Computed values

ScBiSb2Se6 (Cm); LDA (remark: doubtful: it includes the strain energy of another functional's geometry); E_f: -0.6 eV per atom
K2FeNiCl6 (potassium iron nickel chloride) (C2); PBEsol; E_f: -1.2 eV per atom
RhTeS2 (R-3m); SevenNet-l3i5 (machine-learned potential); E_f: -0.3 eV per atom
Ti3NiAg2Al15 intermetallic (Cm); LDA (remark: doubtful: it includes the strain energy of another functional's geometry); E_f: -0.1 eV per atom
Be2HgZnTeSe3 (Cm); PBEsol; E_f: -0.4 eV per atom
Ca6HfS8 (Fm-3m); PET-OMAD-S (machine-learned potential); E_f: -2.1 eV per atom
VMo2 (P21/m); r2SCAN; E_f: -0.1 eV per atom
Cu2In2Se3S (C2); PBEsol; E_f: -0.4 eV per atom
Pt2AuZn3 intermetallic (P4/mmm); r²SCAN+SOC (remark: doubtful: it includes the strain energy of another functional's geometry); E_f: -0.5 eV per atom
Li8O2Br3Cl (Amm2); r2SCAN; E_f: -2.0 eV per atom
red lead (Pb3O4); HSE06; E_f: -1.0 eV per atom [measured: formation enthalpy -171.7 kcal/mol, or -1.064 eV/atom (red lead, 298 K)]
Ni2Ge3O8 (C2/m); r2SCAN; E_f: -1.6 eV per atom
Zr2V3Al intermetallic (R-3m); r2SCAN; E_f: -0.1 eV per atom
Ba2Ag2Sn (C2/c); BLYP+D3 (remark: doubtful: it includes the strain energy of another functional's geometry); E_f: -0.5 eV per atom
TiCoGe (titanium cobalt germanide) (Pnma); r2SCAN; E_f: -0.6 eV per atom
Co3Ga4 intermetallic (R-3m); PBEsol; E_f: -0.3 eV per atom
B2PAs (I-42d); PET-OMat-S (machine-learned potential); E_f: -0.2 eV per atom
Pb2Sn2MgCdSe6 (C2); PBEsol; E_f: -0.6 eV per atom
RhNi4 intermetallic (I4/m); LDA (remark: doubtful: it includes the strain energy of another functional's geometry); E_f: 0.0 eV per atom
PdTa2Te6 (palladium tantalum telluride) (C2/m), two-dimensional crystal, 1 layer; PET-OMAD-S (machine-learned potential) (remark: doubtful: it includes the strain energy of another functional's geometry); E_f: -0.3 eV per atom
Zr2TiO6 (zirconium titanium oxide) (P42/mnm); LDA (remark: doubtful: it includes the strain energy of another functional's geometry); E_f: -3.6 eV per atom
CsRb2TaS2Se2 (Fmm2); MS0; E_f: -1.3 eV per atom
LuNi intermetallic (Pnma); PBEsol; E_f: -0.5 eV per atom [measured: formation enthalpy -94.59 kJ/mol (powder, high-temperature direct synthesis calorimetry)]
Sc4ZrPd5 (P4/mmm); HSE06 (remark: doubtful: it includes the strain energy of another functional's geometry); E_f: -1.0 eV per atom
Cs5CuBi2 intermetallic (R-3m); PET-OMat-S (machine-learned potential); E_f: -0.3 eV per atom
Mn3Ge2 (R-3m); PBEsol; E_f: -0.1 eV per atom
Y4Co3Ga intermetallic (Pmm2); WC (remark: doubtful: it includes the strain energy of another functional's geometry); E_f: -0.3 eV per atom
ZrBr2I2 (C2/c); rev-vdW-DF2; E_f: -1.5 eV per atom
SrGaBi intermetallic (Pnma); r²SCAN+SOC; E_f: -0.7 eV per atom
In3GaAl4SbAs7 (Pm); LDA (remark: doubtful: it includes the strain energy of another functional's geometry); E_f: -0.3 eV per atom
Ta3MnRu2 intermetallic (P4/mmm); HSE06 (remark: doubtful: it includes the strain energy of another functional's geometry); E_f: -0.2 eV per atom
BaGdO2 (R-3m); HSE06 (remark: doubtful: it includes the strain energy of another functional's geometry); E_f: -2.7 eV per atom